First-principles data

hexagonal InN, ε_biax = -2.4% in the (11-20) plane; PBEsol; atomic volume: 15.1 Å3/atom [measured: unstrained InN (P63mc): volume 15.39 Å³/atom (diffraction)]
ordered Zr₀.₅Ti₀.₅N in P-3m1; PBEsol; atomic volume: 10.9 Å3/atom